Compound & Space group & System & Functional & Remark & Result & experimental value \\
\hline
Ti2CoCu & P21/m & (010) surface, 9.0 Å film & PET-OMat-S (machine-learned potential) & - & surface energy 2.06 J/m² & - \\
HfTe2 (hafnium telluride) & P-3m1, no. 164 & nanosheet, N = 3 layers & PBE+D3(BJ) & - & work function 4.75 eV & - \\
AgCrTe2 (silver chromium telluride) & R3m, no. 160 & (11-20) surface, slab thickness = 4.1 Å & r²SCAN & doubtful: it includes the strain energy of another functional's geometry & surface energy 0.35 J/m² & - \\
intermetallic RhCo (11-20) surface & R-3m, no. 166 & slab thickness = 4.0 Å & AM05 & - & work function 3.93 eV & - \\
zincblende CdSe & - & neutral Se-site vacancy, supercell size: 32 atoms & PBE & - & mean outward shift of the defect site's first shell of neighbours -0.304 Å; largest shift of a host atom 0.645 Å & - \\
trigonal Te & - & - & HSE06 & - & calculated band gap 0.61 eV & band gap 0.33 eV \\
HfTiN2 (hafnium titanium nitride) & P4/mmm, no. 123 & (110) surface, slab thickness = 4.4 Å & PBEsol & - & surface energy 1.62 J/m² & - \\
WS3 & P4/ncc & sheet, 2 layers & HSE06@PBE & - & calculated smallest direct gap 1.576 eV & - \\